First-principles data

Within DFT-PBEsol, Ni<sub>3</sub>CoSi<sub>4</sub> [Pm, no. 6] ((100) in-plane biaxial strain of +3%) is found to have a density of states within about 0.2 eV of the Fermi level of 0.302 states/eV per atom, an energy relative to the unstrained cell of 15.95 meV/atom and a mean in-plane stress, positive in tension of 7.532 GPa. Li<sub>2</sub>H<sub>2</sub>OSe [Pm, no. 6] was studied in PBE0@PBE, where its calculated band gap equals 3.8 eV. titanium(IV) oxide(B) [C2/m, no. 12] (+2.4% [001] uniaxial strain) was studied in GFN1-xTB (tight binding), where its energy relative to the unstrained cell equals 3.426 meV/atom and its uniaxial stress, positive in tension equals 4.186 GPa. VTaP<sub>2</sub> [C2, no. 5] ((001) in-plane biaxial strain of +0.5%) was studied in DFT-r2SCAN, where its calculated band gap equals 0.0 eV. Within MACE-MPA-0 (machine-learned potential), Mo4IrPt2Ag [Pmm2] (+0.75% biaxial strain in the (001) plane) is found to have a volume of 16 Å³/atom. Pb<sub>3</sub>AgAu [C2, no. 5] was studied in MACE-MPA-0 (machine-learned potential), where its volume equals 27 Å³/atom. Within DFT-PBEsol, C2GaV [No. 156] (+1.2% (0001) biaxial strain) is found to have a density of states within about 0.2 eV of the Fermi level of 0.289 states/eV per atom, an energy relative to the unstrained cell of 3.579 meV/atom and a mean in-plane stress, positive in tension of 4.202 GPa. Within revPBE+D3(BJ), hcp elemental cadmium [P6<sub>3</sub>/mmc, no. 194] ((10-10) in-plane biaxial strain of -4.5%, no out-of-plane cell relaxation) (remark: doubtful) is found to have a mean Fermi velocity of 13.54 10⁵ m/s. Within DFT-PBE, bismuth antimonate [Cmmm, no. 65] (+2.4% [010] uniaxial strain) is found to have a lattice constant a of 7.201 Å, a lattice constant b of 7.612 Å, a lattice constant c of 3.292 Å, a density of 7.264 g/cm³, a mean distance to the nearest neighbour of 2.075 Å and a shortest distance from Sb to its first shell of neighbours of 1.978 Å. As measured, PbSnO3 (Fd-3m) has a volume of 15.39 Å³/atom (diffraction). Within DFT-PBEsol, cubic perovskite lead metastannate is found to have a volume of 14 Å³/atom. When YScO3 (amorphous) is measured, the band gap is 6.0 eV (film). yttrium orthoscandate [P3m1, no. 156] was studied in DFT-PBEsol, where its calculated band gap equals 3.7 eV. Within DFT (LDA), ordered W<sub>0.5</sub>Mo<sub>0.5</sub> [Cmmm, no. 65] (remark: doubtful: it includes the strain energy of another functional's geometry) is found to have an energy of formation of 0.0 eV/atom. GeSc4Te7 [P-3m1] was studied in DFT (LDA) (remark: doubtful: it includes the strain energy of another functional's geometry), where its energy of formation equals -1.0 eV/atom. ordered In<sub>0.5</sub>Ga<sub>0.5</sub>P<sub>0.25</sub>Sb<sub>0.75</sub> [R3m, no. 160] was studied in DFT-PBEsol (remark: doubtful: it includes the strain energy of another functional's geometry), where its energy of formation equals 0.0 eV/atom. A 2D slab of molybdenum(IV) telluride was studied in DFT (LDA), where its mean in-plane Young's modulus of the sheet equals 92.64 N/m. Ca2Mg4PBi3 [Cm] was studied in HSE06@PBE, where its calculated smallest direct gap equals 1.067 eV. A 2D slab of TaMoS<sub>2</sub>Te<sub>2</sub> was studied in DFT-PBEsol (remark: doubtful), where its work function equals 4.9 eV. Within DFT-PBE, ordered Sc<sub>0.25</sub>In<sub>0.5</sub>Ga<sub>0.25</sub>N [P3m1, no. 156] (at p = 7.5 GPa) is found to have a volume of 14 Å³/atom. Ge<sub>3</sub>CO<sub>8</sub> [Cmmm, no. 65] was studied in DFT-PBEsol, where its energy of formation equals -1.1 eV/atom. Within AM05, In2Ga2AlN5 [C2221] is found to have a mean electron mass of 0.11 m_e. A 2D slab of ordered ZrS<sub>1.25</sub>Se<sub>0.75</sub> was studied in DFT-PBEsol, where its lattice constant a equals 3.676 Å, its lattice constant b equals 12.71 Å, its mean distance to the nearest neighbour equals 2.576 Å, its height between the outermost atoms equals 3.291 Å, its shortest distance from S to its first shell of neighbours equals 2.537 Å and its longest distance from S to its first shell of neighbours equals 2.555 Å. Within DFT-PBE, Ge<sub>2</sub>SbAsTe<sub>5</sub> [P3m1, no. 156] is found to have a calculated smallest direct gap of 0.261 eV. Within DFT-PBE, Al<sub>3</sub>Zn<sub>2</sub>Ni<sub>5</sub> [P4/mmm, no. 123] ((100) in-plane biaxial strain of -1%) is found to have a lattice constant c of 14.62 Å, a density of 6.951 g/cm³, a mean distance to the nearest neighbour of 2.491 Å, a shortest distance from Zn to its first shell of neighbours of 2.506 Å, a longest distance from Zn to its first shell of neighbours of 2.936 Å and a strain normal to the (100) plane of 1.653 %. Sn3Ge6Si [R3m] was studied in DFT-PBEsol, where its lattice constant a equals 4.188 Å, its lattice constant c equals 51.26 Å, its density equals 5.246 g/cm³, its mean distance to the nearest neighbour equals 2.515 Å, its shortest distance from Si to its first shell of neighbours equals 2.403 Å and its longest distance from Si to its first shell of neighbours equals 2.577 Å. Within DFT-PBEsol, Pt<sub>4</sub>CoFe<sub>3</sub> [C2/m, no. 12] (-0.5% [001] uniaxial strain) is found to have a calculated band gap of 0.0 eV. Within PET-OMat-S (machine-learned potential), rock-salt LaP [Fm-3m] (-2.4% biaxial strain in the (001) plane) is found to have an energy relative to the unstrained cell of 18.62 meV/atom and a mean in-plane stress, positive in tension of -4.779 GPa. Within SevenNet-0 (machine-learned potential), CuInRbN<sub>2</sub> [P-4m2, no. 115] is found to have an energy of formation of 0.4 eV/atom. ZnY<sub>2</sub>Se<sub>4</sub> spinel was studied in PET-OMAD-S (machine-learned potential), where its energy of formation equals -1.5 eV/atom. Zr<sub>4</sub>C<sub>3</sub>N [Pm-3m, no. 221] was studied in DFT-PBEsol, where its lattice constant a equals 4.641 Å, its density equals 6.894 g/cm³ and its mean distance to the nearest neighbour equals 2.320 Å. Zr3TiN4 [R-3m] (-3% biaxial strain in the (0001) plane) was studied in LAK, where its volume equals 11 Å³/atom. Within optB88-vdW, GeSi<sub>2</sub>C<sub>3</sub> [P3m1, no. 156] (constrained to the SnSi<sub>2</sub>C<sub>3</sub> lattice) is found to have a calculated band gap of 1.6 eV. Within DFT-PBE, ordered In<sub>0.5</sub>Ga<sub>0.5</sub>P<sub>0.5</sub>Sb<sub>0.25</sub>As<sub>0.25</sub> [Pmm2, no. 25] is found to have a volume of 27 Å³/atom.